Calculated properties

When MoReO4F2 in P4/mmm is calculated with r2SCAN+rVV10, for the best-conducting or the mean polarisation, the lowest plasmon energy (best-conducting or mean polarization) is 2.82 eV.

We ran r2SCAN meta-GGA on Bi₂HNa₅ in Amm2 and found that its magnetic moment is 0.00 μB per atom.

When Na4ZnPCl3 in P4/nmm is calculated with r2SCAN+rVV10, the cell volume per atom is 20.8 Å³/atom.

When α-lithium gallate is calculated with r2SCAN meta-GGA, the theoretical Eg^dir is 5.02 eV. Measurements on LiGaO2 (orthorhombic, Pna21) find a band gap of 5.6 eV.

When PbCl2-type barium iodide is calculated with r2SCAN+rVV10, the cell volume per atom is 41.7 Å³/atom. As measured, it has a volume of 42.18 Å³/atom (diffraction).

We ran r2SCAN meta-GGA on ScBrF2 in P4/mmm and found that its E_form is -3.45 eV per atom.

When BaPt4Sb12 in Im-3 is calculated with r2SCAN meta-GGA, the theoretical band gap Eg is 0.00 eV.

When Ca₄H₁₂MgRh₃ in Im3̄m is calculated with r2SCAN meta-GGA, the magnetic moment is 0.00 μB per atom.

When aluminum arsenite in Pnma is calculated with r2SCAN meta-GGA, the E_form is -2.05 eV per atom.

We ran r2SCAN meta-GGA on potassium aurate in Cmcm and found that its electron effective mass for density of states calculations is 2.50 m₀, its electron effective mass in the lightest direction is 0.60 m₀, its heaviest principal electron mass is 4.26 m₀, its CB to CB+1 separation ΔE at the CBM k-point is 0.08 eV, its hole density-of-states effective mass is 5.07 m₀ and its mh* along the lightest direction is 1.07 m₀.

When bismuth pentafluoride in I4/m is calculated with rev-vdW-DF2, the ρ is 5.44 g cm⁻³ and the decomposition energy ΔEd (compound minus competing phases) is -79 meV per atom. In experiments on it, the density is 5.55 g/cm³ (298 K).

We ran r2SCAN meta-GGA on lithium metathiogermanate in Imm2 (temperature: 300) and found that its four-phonon scattering fraction for heat-carrying modes at room temperature from the Boltzmann transport equation with r2SCAN is 14 % and its thermal-conductivity-weighted median phonon mean free path at room temperature from r2SCAN BTE calculations is 59.4 nm.

When GaTh₃ in Cmcm is calculated with DFT (PBE), the ρ is 10.75 g cm⁻³, the decomposition energy ΔEd (compound minus competing phases) is 96 meV per atom, the E_coh per atom is 5.55 eV per atom and the N(EF) is 1.30 per eV per atom.

When Cu₃K₃Sb₂ in R3̄m is calculated with r2SCAN+rVV10 with independent particles and HSE06's gap, where absorption reaches 1 per μm, the photon energy at α = 1 × 10⁴ cm⁻¹ is 1.83 eV.

When chalcopyrite LiInS2 in I-42d is calculated with Pollmann-Büttner model on r2SCAN, with the ions' screening, the direct-exciton EB with ionic screening included is 0.0768 eV and the direct-exciton radius r_exc including lattice polarization is 12.9 angstrom.

When As₂BaNa₄ in R3̄m is calculated with r2SCAN meta-GGA, the optical dielectric constant calculated with r2SCAN is 7.53.

We ran r2SCAN meta-GGA on Ba2NF in R-3m and found that its E_form is -1.97 eV per atom.

We ran r2SCAN, harmonic on H₂Li₂Pt in Immm and found that its lowest Γ-point optical phonon frequency (r2SCAN, negative if imaginary) is 286 cm-1, its highest zone-centre mode frequency from r²SCAN, neglecting LO–TO splitting is 2117 cm-1, its lowest phonon frequency at cell-doubling wave vectors from r2SCAN (negative values denote imaginary modes) is 47 cm-1, its largest-magnitude imaginary frequency in the r2SCAN phonon spectrum (shown as negative, 0 if none) is 0 cm-1, its highest phonon frequency calculated with r2SCAN is 2117 cm-1 and its mean vibrational frequency from the r²SCAN functional is 574 cm-1.

When ZrIBr in P21/m is calculated with r2SCAN+rVV10, the decomposition energy ΔEd (compound minus competing phases) is 31 meV per atom.

We ran r2SCAN+rVV10 on As₃Ca₂Mn₄P in C2/m and found that its electron band mass is 1.27 m₀.

When KNaB2O4 in C2 is calculated with r2SCAN, of the electrons alone, at long wavelengths, the refractive index is 1.531 and the birefringence is 0.101.

When AlF₆Sc in R3̄ (temperature: 300) is calculated with Boltzmann equation in PET-MAD (on a structure that the potential relaxed and DFT didn't), the mean LTC at room temperature (phonon Boltzmann equation, machine-learned force field) is 5.20 W m-1 K-1, the lattice contribution to the thermal conductivity at room temperature, maximum over all directions (Boltzmann transport, machine-learnt potential) is 6.20 W m-1 K-1, the κL along the lowest-κ direction at room temperature (MLIP, BTE) is 4.70 W m-1 K-1, the anisotropy factor κ_lat(max)/κ_lat(min) at room temperature from the BTE with MLIP force constants is 1.31, the κL,avg (300 K, isotopically pure, BTE, MLIP) is 5.20 W m-1 K-1 and the average phonon linewidth-to-frequency ratio at room temperature from the Boltzmann transport equation with a machine-learned interatomic potential is 2.4 %.

We ran r2SCAN+rVV10 on manganese oxyhydroxide in Pmn2₁ and found that its E_form is -1.75 eV per atom. Experimentally, MnO(OH) (monoclinic, P21/c) has a formation enthalpy of -577 kJ/mol, or -1.5 eV/atom (298 K).

We ran r2SCAN meta-GGA on potassium tetrabromopalladate(II) in P4/mmm and found that its cell volume per atom is 34.1 Å³/atom. When it is measured, the volume is 33.79 Å³/atom (diffraction).

When As₄Ge₃ in P4̄3m is calculated with r2SCAN+rVV10, the theoretical band gap Eg is 0.31 eV.

When GaLiSe₄Sn in I4̄ is calculated with r2SCAN+rVV10, the magnetic moment is 0.00 μB per atom.

When Ba₆CdNb₂O₁₈Sn₃ in I4/m is calculated with HSE06 hybrid DFT, the theoretical band gap Eg is 3.16 eV.

We ran HSE06 hybrid DFT on titanium niobium oxide in Cm and found that its theoretical band gap Eg is 3.72 eV.

We ran r2SCAN+rVV10 on I₆Pb₂Zn in Pm and found that its theoretical band gap Eg is 2.45 eV.

When Cd₂LaO₆Sb in R3 is calculated with PBE0, the E_form is -1.87 eV per atom.

We ran DFT (PBEsol) on AlCuGaIr in Cmme and found that its electrical resistivity anisotropy ratio (max/min) is 1.50, its smallest principal value of the phonon-limited resistivity tensor at room temperature is 18.40 uOhm cm, its 300 K nanowire resistivity for a square cross section 8 nm on a side is 61.3 uOhm cm, its Drude scattering time τ at room temperature is 44.2 fs, its DFT-PBEsol intraband plasma frequency is 2.31 eV and its phonon contribution to the electrical resistivity at 77 K (Ziman formula) is 3.18 uOhm cm.

We ran r2SCAN meta-GGA on N₂YZr in I4₁/amd and found that its ρ is 6.56 g cm⁻³, its decomposition energy ΔEd (compound minus competing phases) is 40 meV per atom, its E_coh per atom is 6.78 eV per atom and its N(EF) is 0.25 per eV per atom.